Calculated properties

With DFT (PBE), we obtain for AuAgHg6 in R-3m a mean atomic volume of 25.7 Å3/atom.

Calculations on TiMoVN3 in Imm2 with PET-OMat-S (machine-learned potential) yield a mean atomic volume of 9.5 Å3/atom.

With DFT-LDA, we obtain for cubic perovskite strontium titanate (-2% biaxial strain in the (001) plane) a crystallographic density Dx of 5.442 g/cm^3, an average nearest-neighbor distance of 2.061 Å, a shortest bond length from O to its first coordination sphere of 1.892 Å, a maximum first-shell O–neighbour separation r_max of 1.954 Å and a strain component in the direction normal to (001) of 1.227 %. Experimentally, unstrained SrTiO3 (Pm-3m) has a density of 5110 kg/m³ (298 K).

With MACE-MPA-0 (machine-learned potential), we obtain for Ba2PdO3 in Immm (+3% biaxial strain in the (001) plane, other dimensions held) an E_strained − E_unstrained of 15.49 meV atom⁻¹ and a ⟨σ∥⟩ (tension positive) of 4.217 GPa.

With DFT (PBEsol), we obtain for θ-CuGa2 in P4/mmm (-2.25% biaxial strain in the (001) plane) a strain component in the direction normal to (001) of 1.544 %.

Calculations on tetragonal rutile tin dioxide with GW (G0W0 from PBE) yield a calculated direct gap Eg,dir of 2.182 eV. Experimentally, it has a band gap of 3.6 eV (bulk).

Calculations on IrRuSi2 in Pmn21 with DFT (PBE) yield a mean atomic volume of 13.8 Å3/atom.

With DFT (PBE), we obtain for a sheet of Hf2S3Se (+3% uniaxial strain in its plane, at right angles to a shortest lattice vector, other dimensions held) a minimum optical phonon frequency ω_min at the Γ point (imaginary modes negative) of 49.23 1/cm.

With PET-OMat-S (machine-learned potential), we obtain for TiMoAlC in P-3m1 (+2% biaxial strain in the (0001) plane) a minimum optical phonon frequency ω_min at the Γ point (imaginary modes negative) of 87.83 1/cm.

With DFT (PBE), we obtain for LiBeAs in P4/nmm (+0.75% biaxial strain in the (110) plane) a mean atomic volume of 14.6 Å3/atom. As measured, unstrained LiBeAs (P4/nmm) has a volume of 14.57 Å³/atom (diffraction).

Calculations on CoAlO3 in R-3 (at 3 GPa) with DFT (PBEsol) yield a relative change in volume ΔV/V0 of -1.139 %.

Calculations on Fe (iron) in Fm-3m with r²SCAN+SOC (remark: doubtful) yield a DOS within ~0.2 eV of EF of 1.588 states/eV per atom and an average Fermi velocity of 3.764 10⁵ m/s.

With DFT (PBE), we obtain for WGeC2 in P3m1 a formation enthalpy of 0.58 eV/atom.

Calculations on ordered Cd0.5Zn0.5O in R3m with DFT (PBE) yield a second-order elastic constant C44 of 21.58 GPa, a Poisson's ratio νH in the Hill approximation of 0.402, a polycrystalline P-wave velocity of 5.145 km s⁻¹, a polycrystalline shear wave velocity of 2.083 km s⁻¹ and a Debye temperature from elastic constants of 289.3 K.

Calculations on SnPbSTe in R3m with rev-vdW-DF2 yield a formation enthalpy of -0.46 eV/atom.

With PBE0@PBE, we obtain for Rb2TaNbO6 in P4/mmm a calculated band gap of 4.14 eV.